First-principles data

Calculations on the tantalum tungsten oxide TaWO4 (Pmmm, no. 47) with GGA-PBEsol yield a density of states within about 0.4 eV of the Fermi level of 0.383 states/eV per atom.

With GGA-PBE, we obtain for the Pd-Ni-Al compound PdNi5Al6 (C2/m, no. 12) (+1.5% biaxial strain in (010), no Poisson relaxation) a density of states within about 0.4 eV of the Fermi level of 0.423 states/eV per atom.

Calculations on In2AlN2As (Pm, no. 6) with revPBE yield a density of states within about 0.4 eV of the Fermi level of 0.109 states/eV per atom.

Calculations on LiZn (P4/mmm) with GGA-PBEsol yield a density of states within about 0.4 eV of the Fermi level of 0.308 states/eV per atom and an energy relative to the Fd-3m order of 80.55 meV/atom.

Calculations on the molybdenum vanadium selenide MoV3Se8 (C2/m, no. 12) (-2.4% biaxial strain in (001), no Poisson relaxation) with GGA-PBEsol yield a density of states within about 0.4 eV of the Fermi level of 0.613 states/eV per atom, a spin polarisation near the Fermi level of -0.61 %, a largest spin moment on one atom of 0.976 μB, an energy relative to the unstrained cell of 14.81 meV/atom and a mean in-plane stress, positive in tension of -5.498 GPa.

Calculations on ordered Si3.5Ge0.5C3 (R3m, no. 160) (under 2 GPa pressure) with rSCAN (remark: doubtful) yield a density of states within about 0.4 eV of the Fermi level of 0.114 states/eV per atom.

Calculations on the barium hafnium lead oxide Ba3HfPb2O9 (P4/mmm, no. 123) with r²SCAN (remark: doubtful) yield a density of states within about 0.4 eV of the Fermi level of 0.029 states/eV per atom.

With GGA-PBE, we obtain for CrTiCN (Cm, no. 8) a density of states within about 0.4 eV of the Fermi level of 0.334 states/eV per atom and a largest spin moment on one atom of 1.934 μB.

With AM05, we obtain for the Mg-Al compound MgAl (P4/mmm, no. 123) a density of states within about 0.4 eV of the Fermi level of 0.396 states/eV per atom.

With GGA-PBE, we obtain for the Mn-Ni-Pd compound Mn4Ni3Pd (Im-3m, no. 229) ((111) plane strained biaxially by +3%) a density of states within about 0.4 eV of the Fermi level of 0.771 states/eV per atom and a largest spin moment on one atom of 3.363 μB.

Calculations on the cobalt nickel silicide Co7NiSi8 (R3, no. 146) with GGA-PBEsol yield a density of states within about 0.4 eV of the Fermi level of 0.302 states/eV per atom.

With DFT-LDA, we obtain for SnGeSb4Te8 (C2/m, no. 12) ((100) plane strained biaxially by -0.8%) a density of states within about 0.4 eV of the Fermi level of 0.430 states/eV per atom.

Calculations on PdCo (R-3m) with optB86b-vdW (remark: not the ground state) yield a density of states within about 0.4 eV of the Fermi level of 1.642 states/eV per atom and a largest spin moment on one atom of 1.869 μB. Experiment gives Co0.5Pd0.5 (alloy, Fm-3m) an ordered moment of 1.97 μB (for Co, magnetic diffuse neutron scattering).

With rSCAN, we obtain for the Mn-Fe-Pt-Ni compound Mn2Fe3Pt4Ni3 (Amm2, no. 38) a density of states within about 0.4 eV of the Fermi level of 0.672 states/eV per atom, a spin polarisation near the Fermi level of -53.17 % and a largest spin moment on one atom of 3.765 μB.

Calculations on the hafnium vanadium oxide HfVO4 (Pc, no. 7) with GGA-PBE yield a density of states within about 0.4 eV of the Fermi level of 0.336 states/eV per atom, a spin polarisation near the Fermi level of 98.47 % and a largest spin moment on one atom of 0.766 μB.

Calculations on the Y-Fe compound YFe3 (R-3m, no. 166) (+1.5% strain applied along the [0001] axis) with r²SCAN yield a density of states within about 0.4 eV of the Fermi level of 0.897 states/eV per atom, a spin polarisation near the Fermi level of -65.55 %, a largest spin moment on one atom of 2.720 μB, an energy relative to the unstrained cell of 1.969 meV/atom and a uniaxial stress, positive in tension of 2.614 GPa. When unstrained YFe3 (R-3m) is measured, the ordered moment is 1.77 μB (polycrystal, for Fe, 2 K, mean over Fe sites).

Calculations on the hafnium cobalt germanide HfCo6Ge6 (P6/mmm, no. 191) ((0001) plane strained biaxially by +1.2%) with GGA-PBEsol yield a density of states within about 0.4 eV of the Fermi level of 0.716 states/eV per atom, an energy relative to the unstrained cell of 3.927 meV/atom and a mean in-plane stress, positive in tension of 4.119 GPa.

Calculations on Nb5C6 (P63/mcm) with GGA-PBE yield a density of states within about 0.4 eV of the Fermi level of 0.328 states/eV per atom.

Calculations on ordered TiSi0.625Ge0.375 (Cm, no. 8) (under 2 GPa pressure) with GGA-PBE yield a density of states within about 0.4 eV of the Fermi level of 0.581 states/eV per atom.

With TPSS, we obtain for InBN2 (R32, no. 155) (under 8 GPa pressure) a density of states within about 0.4 eV of the Fermi level of 0.116 states/eV per atom.

Calculations on tungsten disulphide (Pa-3, no. 205) with LDA (VWN) yield a density of states within about 0.4 eV of the Fermi level of 1.025 states/eV per atom.

With GGA-PBEsol, we obtain for the zirconium tantalum aluminum carbide ZrTa8AlC6 (P-6m2, no. 187) ((0001) plane strained biaxially by -0.8%) a density of states within about 0.4 eV of the Fermi level of 0.379 states/eV per atom, an energy relative to the unstrained cell of 2.823 meV/atom and a mean in-plane stress, positive in tension of -4.343 GPa.

Calculations on ordered Si3.5Ge1.5C2 (R3m, no. 160) (under 3 GPa pressure) with GFN1-xTB (tight binding) yield a density of states within about 0.4 eV of the Fermi level of 0.222 states/eV per atom.

Calculations on WMoN2 (Imm2) (-2.4% uniaxial strain along [010]) with GGA-PBE yield a density of states within about 0.4 eV of the Fermi level of 0.541 states/eV per atom, an energy relative to the unstrained cell of 10.72 meV/atom and a uniaxial stress, positive in tension of -14.05 GPa.